Computed values

We ran optB88-vdW on ordered GeS0.5Se0.5 (R-3m, #166) and found that its V/N is 22.2 Å3/atom. When thortveitite-type In2Si2O7 (+1.5% isotropic strain within the (100) plane) is calculated with PET-OMat-S (machine-learned potential), the V/N is 12.6 Å3/atom. When unstrained In2Si2O7 (C2/m) is measured, the volume is 11.89 Å³/atom (300 K, diffraction). When AgZnF3 (Cmcm, #63) (under 16 GPa) is calculated with DFT-PBE, the V/N is 11.2 Å3/atom. As measured, AgZnF3 (Pm-3m) at ambient pressure has a volume of 11.77 Å³/atom (diffraction). We ran DFT-PBE on ScYN2 (C2, #5) and found that its V/N is 13.2 Å3/atom. We ran DFT-r2SCAN on CePd2Ge2 (I4/mmm) (at 8 GPa) and found that its V/N is 17.6 Å3/atom. We ran DFT-r2SCAN on Zr2TaMoC4 (C2/m, #12) (-3% isotropic strain within the (100) plane) and found that its V/N is 11.3 Å3/atom. When YScAlN3 (Imm2) (at 12 GPa) is calculated with BLYP, the V/N is 11.4 Å3/atom. When ordered Hf0.25Zr0.75N (P-3m1, #164) (P-3m1 atomic arrangement with 25% mixed pairs) is calculated with RPBE, the V/N is 12.3 Å3/atom. When Ni3Au (Imm2) (+0.5% biaxial strain in the (010) plane) is calculated with MACE-MPA-0 (machine-learned potential), the V/N is 12.9 Å3/atom. When Sb6S2Se3Te4 (Cm, #8) is calculated with PET-OMat-S+D3(BJ) (machine-learned potential), the V/N is 28.2 Å3/atom. When ordered Sn0.5Si0.5O2 (P2, #3) (under 4.5 GPa) is calculated with DFT-PBE, the V/N is 13.1 Å3/atom. When ordered In0.5Ga1.5O3 (R3, #146) is calculated with DFT-PBE, the V/N is 10.8 Å3/atom. We ran PET-OMAD-S (machine-learned potential) on TiVSi4 (F222, #22) (+1% isotropic strain within the (100) plane) and found that its V/N is 13.3 Å3/atom. When NiRu (P4/mmm, #123) is calculated with WC, the V/N is 12.0 Å3/atom. When VWSi4 (C2/m, #12) (+2% isotropic strain within the (001) plane) is calculated with DFT-PBE, the V/N is 13.6 Å3/atom. We ran DFT-PBEsol on Cu6Ir3Pt (P-6m2) (-2.4% biaxial strain in the (0001) plane) and found that its V/N is 12.5 Å3/atom. When ZrNi4Zn (F-43m, #216) (-0.8% [001] uniaxial strain) is calculated with DFT (LDA), the V/N is 12.0 Å3/atom. When V2TaNbO8 (C2/m, #12) (+3% [100] uniaxial strain) is calculated with DFT-PBE, the V/N is 11.3 Å3/atom. We ran r2SCAN+rVV10 on cubic PbTiO3 (Pm-3m, #221) and found that its V/N is 12.0 Å3/atom. Experimentally, PbTiO3 (P4mm) has a volume of 12.66 Å³/atom (90 K, diffraction). When Nb2TiPdSi4 (Pm, #6) is calculated with rev-vdW-DF2, the V/N is 15.2 Å3/atom. When Mo6C5 (C2/m, #12) (+2% [100] uniaxial strain) is calculated with DFT-PBEsol, the V/N is 11.1 Å3/atom. When rock-salt TaC (Fm-3m) is calculated with MS2, the V/N is 11.0 Å3/atom. Experiment gives it a volume of 11.04 Å³/atom (diffraction). We ran DFT (LDA) on Al3B5N8 (Pmm2) (at 3 GPa) and found that its V/N is 9.2 Å3/atom. We ran DFT-PBEsol on VWN2 (R-3m, #166) (remark: doubtful) and found that its V/N is 9.3 Å3/atom. When Ti5Nb2NiSi8 (Pm, #6) (-1% isotropic strain within the (001) plane) is calculated with DFT-PBEsol, the V/N is 14.4 Å3/atom. We ran rigid-ion Morse (force field) on CrAl3O6 (R3, #146) and found that its V/N is 8.7 Å3/atom. We ran PET-MAD-S 1.6+D3(BJ) (machine-learned potential) on Al3PAsSb (Cm, #8) and found that its V/N is 23.7 Å3/atom. When ordered Ge0.5Si0.5O2 (P2_1/c, #14) (+2% [001] uniaxial strain) is calculated with rigid-ion Morse (force field), the V/N is 9.0 Å3/atom. We ran DFT-PBEsol on AgCu2Sn (F-43m, #216) and found that its V/N is 15.5 Å3/atom. We ran SevenNet-l3i5 (machine-learned potential) on W3MoO12 (I4mm) (-2.4% biaxial strain in the (001) plane) and found that its V/N is 14.2 Å3/atom. When Ruddlesden–Popper Sr3Ti2O7 (I4/mmm) (-2% biaxial strain in the (001) plane) is calculated with rigid-ion Morse (force field), the V/N is 12.8 Å3/atom. Experiment gives unstrained Sr3Ti2O7 (I4/mmm) a volume of 12.92 Å³/atom (diffraction). When BrF3 (Cmc2_1, #36) is calculated with MACE-MPA-0+D3(BJ) (machine-learned potential), the V/N is 17.7 Å3/atom. Experiment gives it a volume of 16.07 Å³/atom (diffraction).